Calculated properties

formula & space group & system & theory & remark & result & experiment \\
\hline
Ti4NbN4 & I4/m & compare: mixture & BEEF-vdW against the same mixture relaxed again & - & energy in BEEF-vdW above the mixture of its competing phases 28 meV per atom & - \\
Sr3Ni6As4P2 & Immm & - & r2SCAN & - & volume 17.4 Å³ per atom & - \\
Sc$_{5}$Sn & #65 & - & r2SCAN & the magnetic order is undecided & net moment 0.47 μB per atom & - \\
CsZn4P3 & P4/mmm & - & r2SCAN & - & density 4.72 g/cm³; energy above competing phases -45 meV/atom; cohesive energy 2.51 eV/atom & - \\
Bi$_{3}$Te$_{4}$ & #164 & - & optB86b-vdW & - & net moment 0.00 μB per atom & - \\
Ho3ZnN & Pnma & - & r2SCAN & - & energy of formation -1.01 eV per atom & - \\
Bi2SiO5 & Cmc21 & - & r2SCAN & - & density 7.82 g/cm³; energy above competing phases 11 meV/atom; cohesive energy 4.89 eV/atom & - \\
NaInTe$_{2}$ & #140 & - & r2SCAN+rVV10 & - & volume 30.9 Å³ per atom & volume = 31.53 Å³/atom (diffraction) \\
A-site-ordered perovskite LaCu$_{3}$Ru$_{4}$O$_{12}$ & - & - & r2SCAN & - & net moment 0.20 μB per atom & - \\
Ga$_{16}$Sn$_{7}$TcO$_{32}$ & #8 & - & r2SCAN & the magnetic order is undecided & largest atomic moment 3.28 μB; magnetisation 0.07 T; lead of parallel spins over the best other order 0.0 meV per magnetic atom & - \\
Sr$_{24}$HoIr$_{7}$O$_{48}$ & #2 & - & HSE06 & 4f levels left out & computed band gap 0.00 eV & - \\
Ag$_{2}$HgGeTeS$_{3}$ & #1 & neutral Ag vacancy (V$_{\mathrm{Ag}}$), μ_Ag at the Ag-rich limit & r2SCAN+rVV10 & - & defect formation energy 0.68 eV & - \\
K2NiF4-type Ca$_{2}$SiO$_{4}$ & #139 & Co in an interstitial position (Co$_{\mathrm{i}}$) & r2SCAN, against HSE06's band edges & - & defect's acceptor level, above the valence-band top 5.13 eV; defect's deepest level, from the nearer band edge 2.16 eV & - \\
GaSiO$_{3}$ & #96 & - & HSE06 & - & computed least direct gap 4.75 eV & - \\
Pt$_{5}$Sn$_{2}$ & #123 & (112)-oriented surface & r2SCAN & - & adsorption energy of whole H2O in r2SCAN -0.34 eV & - \\
YInS$_{3}$ & #11 & - & HSE06 & - & computed band gap 2.99 eV & - \\
ordered GdI$_{0.5}$Cl$_{2.5}$ & #6 & - & an estimate of Ce³⁺'s light (PBEsol ΔSCF and a learned potential's force constants, scaled to measurement) & - & estimated energy of Ce³⁺'s 5d-4f emission 3.11 eV & - \\
beta-Li$_{3}$AsO$_{4}$ & - & neutral O vacancy (V$_{\mathrm{O}}$) & r2SCAN & - & change of the net moment by a vacancy 0.00 μB & - \\
AgCuSe2 & P21/c & - & r2SCANh & - & energy of formation -0.12 eV per atom & - \\
Sr$_{2}$Bi$_{2}$Te$_{5}$ & #164 & - & HSE06 & - & computed least direct gap 1.09 eV; computed band gap with spin-orbit coupling 0.11 eV & - \\
ordered Hf$_{0.875}$Zr$_{0.125}$O$_{2}$ & #2 & Te incorporated on the Zr sublattice (Te$_{\mathrm{Zr}}$) & the study of a defect in HSE06 (with r2SCAN's lattice and size correction) & - & defect's donor level by HSE06, below the conduction-band bottom 3.68 eV; defect's deepest level by HSE06, from the nearer band edge 1.95 eV & - \\
SrMg$_{16}$Al$_{12}$ & #217 & H in an interstitial position (H$_{\mathrm{i}}$) & r2SCAN & - & binding energy of one added H atom -0.30 eV; volume that one added H atom takes up 3.1 Å³; change of the cell's net moment with one H atom added 0.00 μB & - \\
B3 BeSe & - & - & r2SCAN+rVV10 & - & density 4.26 g/cm³; cohesive energy 4.23 eV/atom & density = 4.315 g/cm³ (sphalerite), cohesive energy = 725 kJ/mol (heats of formation) \\
Pd$_{4}$AuIn & #123 & - & r2SCAN+rVV10 & - & bulk modulus 174 GPa & - \\
ordered Mg$_{0.25}$Cd$_{0.25}$Zn$_{0.5}$Se & #121 & N in an interstitial position (N$_{\mathrm{i}}$) & the study of a defect (r2SCAN+rVV10, against HSE06's band edges) & - & defect's formation energy in mid-gap, under the growth that favours it 4.03 eV; interstitial's formation energy in mid-gap, from its element 3.00 eV & - \\
Hf$_{3}$Se$_{5}$ & #157 & - & r2SCAN+rVV10 & - & bulk modulus 29 GPa & - \\
Li$_{24}$RuNb$_{7}$O$_{28}$ & #1 & - & r2SCAN & the magnetic order is undecided & net moment 0.02 μB per atom & - \\
RbCd$_{4}$As$_{3}$ & #166 & (10-17)-oriented surface & r2SCAN & - & surface energy 0.41 J/m² & - \\
Hf$_{3}$Ti$_{2}$Ge$_{3}$ & #193 & (10-10)-oriented surface & PBEsol & - & surface energy 2.07 J/m² & - \\
PrTaO$_{4}$ & #14 & - & HSE06 & 4f moments left out & net moment 0.00 μB per atom & - \\
Th2Zr3Ge4 & P21/c & - & r2SCAN & - & surface energy of the lowest termination of the easiest face 1.36 J/m²; work function of the lowest termination of the easiest face 4.09 eV & - \\
TbTh$_{3}$ & #221 & - & r2SCAN & 4f moments left out & net moment 0.00 μB per atom & - \\